We ran CHGNet 0.3.0 (machine-learned potential) on wurtzite CdO (P63mc) and found that its mean atomic volume is 17.1 Å^3/atom. Measurements on CdO (Fm-3m) find a volume of 12.94 Å³/atom (diffraction). We ran BEEF-vdW on the point defect Sn_Al in hexagonal AlTa2TiC2 (P63/mmc) (1 in 8) (remark: doubtful: it includes the strain energy of another functional's geometry) and found that its substitution energy is 0.79 eV. When orthorhombic SnMnSb2O8 (Cmmm) is calculated with DFT-HSE06 (remark: not the ground state), the D(E) averaged from about 0.4 eV below to about 0.4 eV above E_F is 0.074 states/eV per atom, the spin polarization near the Fermi level is 98.43 % and the highest spin magnetic moment among all atomic sites is 4.364 μ_B. We ran vdW-DF3-opt1 on the (010) face of monoclinic Zn2SnCs2Te4 (C2/m) (4.5 Å film) and found that its electron affinity is 3.12 eV. We ran DFT-PBEsol on a neutral N interstitial in ScNb2Rh9 (P4/mmm) (48-atom cell, from the pure elements) and found that its formation energy E_f is -0.26 eV. When Hf substituting for Ca (3-fold site) in Ca5Au2 (P-1) (1 in 20) is calculated with WC, the D(E) averaged from about 0.4 eV below to about 0.4 eV above E_F is 0.872 states/eV per atom. We ran DFT-HSE06 on orthorhombic NiMnGe (Pnma) (remark: doubtful: it includes the strain energy of another functional's geometry) and found that its E_form is -0.25 eV per atom. We ran DFT-r2SCAN on a neutral Sn vacancy (site 1 of 2) in SnGe2Si2 (Imm2) (30-atom cell) and found that its average outward movement of the atoms coordinating the defect site is -0.387 Å and its maximum atomic displacement in the host lattice is 0.455 Å. When the (100) face of tetragonal AgAu3 (I4/mmm) (4.1 Å film) is calculated with r2SCAN+SOC, the D(E) averaged from about 0.2 eV below to about 0.2 eV above E_F is 0.299 states/eV per atom. When a sheet of AsNbO4 (P-1) (1 layer) is calculated with MS-B86bl, the theoretical direct band gap is 3.489 eV. When the point defect Cu_Ir (4-fold site) in tetragonal Ir5TiMg2B2 (P4/mbm) (1 in 20) is calculated with DFT-r2SCAN (remark: doubtful), the substitution energy is 1.27 eV. We ran PET-OMAD-S (machine-learned potential) on the point defect Zr_Ti in tetragonal AgNi2Ti2 (P4/mbm) (1 in 12) and found that its substitution energy is -0.02 eV. We ran HSEsol on the (110) face of orthorhombic MoTiGe4 (F222) (8.5 Å film) (remark: doubtful: it includes the strain energy of another functional's geometry) and found that its surface energy γ is 1.84 J m⁻². When monoclinic Al3Ni2Ru3Ti2 (C2/m) is calculated with DFT-PBEsol, the mean atomic volume is 13.1 Å^3/atom. We ran DFT-r2SCAN on the (100) face of tetragonal NiCaO3 (I4/mcm) (7.6 Å film) and found that its D(E) averaged from about 0.2 eV below to about 0.2 eV above E_F is 0.271 states/eV per atom, its spin polarization near the Fermi level is 5.85 % and its highest spin magnetic moment among all atomic sites is 0.946 μ_B. We ran DFT-r2SCAN on cubic GaCuPdIr (F-43m) and found that its unit cell dimension a is 5.994 Å. When trigonal Ga2Pt2Rh (P-3m1) is calculated with DFT-PBEsol, the mean atomic volume is 15.2 Å^3/atom. When the point defect V_As^0 (site 4 of 5) in triclinic As5Te7I (P1) (26-atom cell, from the pure elements) is calculated with PBEsol+D3(BJ) (remark: doubtful: it includes the strain energy of another functional's geometry), the formation energy E_f is 2.19 eV. When the point defect Cu_Pt^0 (site 3 of 4) in tetragonal Cu2Pt9W (P4/mmm) (48-atom cell) is calculated with BEEF-vdW, the D(E) averaged from about 0.4 eV below to about 0.4 eV above E_F is 0.899 states/eV per atom. When tetragonal AuNb2 (P4/nmm) is calculated with HISS+SOC, the theoretical band gap is 0.00 eV. When the point defect Ge_As in monoclinic ZrBaAs2O8 (C2/m) (1 in 8) is calculated with MACE-MPA-0+D3(BJ) (machine-learned potential), the substitution energy is -0.13 eV. When rhombohedral ZnV2N (R-3m) is calculated with SG4 (remark: doubtful: it includes the strain energy of another functional's geometry), the E_form is -0.74 eV per atom. We ran DFT (LDA) on the point defect Sn_Nb (site 1 of 4) in orthorhombic IrWNb6 (Amm2) (1 in 24) (remark: doubtful: it includes the strain energy of another functional's geometry) and found that its substitution energy is 0.52 eV. When cubic Ag5Sc (F-43m) is calculated with DFT-PBEsol, the E_form is -0.07 eV per atom. We ran DFT-r2SCAN on In3SbS6 (P21/m) and found that its theoretical largest gap near E_F is 1.889 eV and its theoretical HOMO-LUMO gap is 1.889 eV. We ran DFT-PBEsol on the point defect H_i^0 in rhombohedral Bi2Ag3Rb2Cs (R-3m) (32-atom cell, from the pure elements) and found that its formation energy E_f is 0.73 eV. When P substituting for S (site 4 of 5) in Ga8Te3S5 (P1) (1 in 10) is calculated with PBEsol+D3 (remark: doubtful), the net spin magnetic moment per cell is 0.264 μ_B and the highest spin magnetic moment among all atomic sites is 0.024 μ_B. We ran r2SCAN+rVV10 on the point defect Ge_Ga (site 4 of 7) in trigonal AlGa7Se5S3 (P3m1) (1 in 21) (remark: doubtful) and found that its net spin magnetic moment per cell is 0.250 μ_B and its highest spin magnetic moment among all atomic sites is 0.051 μ_B. We ran DFT-r2SCAN on the (101) face of tetragonal Mn5VTa4 (P4/mmm) (5.9 Å film) and found that its E_vac − E_F is 3.93 eV. When a neutral Al-on-In antisite in In2Ga4AlSb7 (Imm2) (28-atom cell) is calculated with DFT-PBEsol, the theoretical HOMO-LUMO gap is 0.031 eV. We ran DFT-r2SCAN on the (11-20) face of rhombohedral MoBaF6 (R-3m) (7.5 Å film) and found that its average nearest-neighbour interatomic distance is 2.051 Å, its slab thickness between the outermost nuclei is 6.442 Å and its minimum interatomic distance is 1.905 Å. When the (100) face of monoclinic Ag2Te2Se (C2/m) (10.4 Å film) is calculated with vdW-DF2, the E_vac − E_F is 5.19 eV.